Computed values

Fe₄Ni (Fmmm) by EAM (force field) (remark: without LO-TO splitting) → maximum zone-center phonon frequency (no LO-TO splitting) 400 1/cm
ordered CdS₀.₅Se₀.₅ (P-4m2) by LDA (remark: without LO-TO splitting) → maximum zone-center phonon frequency (no LO-TO splitting) 260 1/cm
Na₅CoSO₂ (P4/mmm), -1.5% biaxial strain in the (001) plane by MACE-MPA-0 (machine-learned potential) (remark: without LO-TO splitting) → maximum zone-center phonon frequency (no LO-TO splitting) 647 1/cm
gallium(II) sulfide (P-6m2), on the lattice of GaSe by PBE+D3(BJ) (remark: without LO-TO splitting) → maximum zone-center phonon frequency (no LO-TO splitting) 323 1/cm [expt.: unstrained GaS (layered hexagonal, P63/mmc): highest zone-centre phonon = 359 cm⁻¹ (Raman spectroscopy)]
YLu₃Ni₄Sb₄ (P-43m), at 9 GPa by GGA-PBEsol (remark: without LO-TO splitting) → maximum zone-center phonon frequency (no LO-TO splitting) 251 1/cm
PdP2 (C2/c), +1% biaxial strain in the (001) plane by PET-OMat-S (machine-learned potential) (remark: without LO-TO splitting) → maximum zone-center phonon frequency (no LO-TO splitting) 438 1/cm
Y₂ScInN₄ (R3m) by SevenNet-l3i5 (machine-learned potential) (remark: without LO-TO splitting) → maximum zone-center phonon frequency (no LO-TO splitting) 577 1/cm
zinc-blende gallium arsenide (F-43m) by PET-OMat-S (machine-learned potential) (remark: without LO-TO splitting) → maximum zone-center phonon frequency (no LO-TO splitting) 252 1/cm [expt.: highest zone-centre phonon = 267.5 cm⁻¹ (zone-centre TO phonon)]
LaIn₃ (Pm-3m) by GGA-PBEsol (remark: without LO-TO splitting) → maximum zone-center phonon frequency (no LO-TO splitting) 147 1/cm
In₂CoSn (P3m1) by SevenNet-l3i5 (machine-learned potential) (remark: without LO-TO splitting) → maximum zone-center phonon frequency (no LO-TO splitting) 226 1/cm
carbon dioxide (P3₁21) by GGA-PBEsol (remark: without LO-TO splitting) → maximum zone-center phonon frequency (no LO-TO splitting) 1178 1/cm [expt.: CO2 (alpha-CO2 (cubic), Pa-3): highest zone-centre phonon = 2344 cm⁻¹ (film, 65 K, infrared transmission spectroscopy)]
Ba2ZrTiO6 (Fm-3m), -2% biaxial strain in the (001) plane by rigid-ion Morse (force field) (remark: without LO-TO splitting) → maximum zone-center phonon frequency (no LO-TO splitting) 900 1/cm
Ga2TeSe (R3m) by PBE+D3(BJ) (remark: without LO-TO splitting) → maximum zone-center phonon frequency (no LO-TO splitting) 292 1/cm
rhombohedral antimony, -1.5% uniaxial strain along [1-100] by r²SCAN (remark: without LO-TO splitting) → maximum zone-center phonon frequency (no LO-TO splitting) 158 1/cm [expt.: unstrained Sb (rhombohedral beta-phase (grey arsenic type), R-3m): highest zone-centre phonon = 149.2 cm⁻¹ (Raman spectroscopy)]
PbSi₅C₅Sn (P3m1) by MACE-MPA-0 (machine-learned potential) (remark: without LO-TO splitting) → maximum zone-center phonon frequency (no LO-TO splitting) 785 1/cm
beta-gallium selenide (P6₃/mmc) by PBE+D3(BJ) (remark: without LO-TO splitting) → maximum zone-center phonon frequency (no LO-TO splitting) 310 1/cm [expt.: highest zone-centre phonon = 306.4 cm⁻¹ (hexagonal layered (beta), single crystal, Raman scattering)]
YInGa₂O₆ (P-3m1) by SevenNet-0+D3(BJ) (machine-learned potential) (remark: without LO-TO splitting) → maximum zone-center phonon frequency (no LO-TO splitting) 669 1/cm
hcp Cu (P63/mmc) by GFN1-xTB (tight binding) (remark: without LO-TO splitting) → maximum zone-center phonon frequency (no LO-TO splitting) 145 1/cm
TaS2, sheet, +0.8% biaxial strain in its plane by GGA-PBE (remark: without LO-TO splitting) → maximum zone-center phonon frequency (no LO-TO splitting) 383 1/cm
ZrCo₃B₂ (P6/mmm), +2% uniaxial strain along [11-20] by r²SCAN (remark: without LO-TO splitting) → maximum zone-center phonon frequency (no LO-TO splitting) 661 1/cm
AlVC₂ (P3m1) by PET-OMAD-S (machine-learned potential) (remark: without LO-TO splitting) → maximum zone-center phonon frequency (no LO-TO splitting) 729 1/cm
Sr₂HfPbO₆ (P4/m) by MACE-MPA-0 (machine-learned potential) (remark: without LO-TO splitting) → maximum zone-center phonon frequency (no LO-TO splitting) 677 1/cm
MnFe₂Pd (P-6m2) by MACE-MPA-0 (machine-learned potential) (remark: without LO-TO splitting) → maximum zone-center phonon frequency (no LO-TO splitting) 216 1/cm
half-Heusler hafnium nickel tin, -4.5% uniaxial strain along [111] by r²SCAN (remark: without LO-TO splitting) → maximum zone-center phonon frequency (no LO-TO splitting) 260 1/cm